hexagonal Al5Co2 in No. 194
functional: DFT (r2SCAN)
cell volume per atom: 13.5 Å³ per atom
measured: volume 13.67 Å³/atom (diffraction)

orthorhombic InYBa2Te5 in No. 36
functional: optB86b-vdW
formation energy: -1.35 eV atom⁻¹

trigonal AlSrLiF6 in No. 163
functional: vdW-DF3-opt2
calculated band gap: 7.34 eV
measured: optical gap 10.4 eV (optical absorption edge)

cubic TiBaO3 in No. 221
functional: hybrid DFT (HSE06)
bulk modulus K: 186 GPa
measured: bulk modulus 200 GPa (cubic perovskite)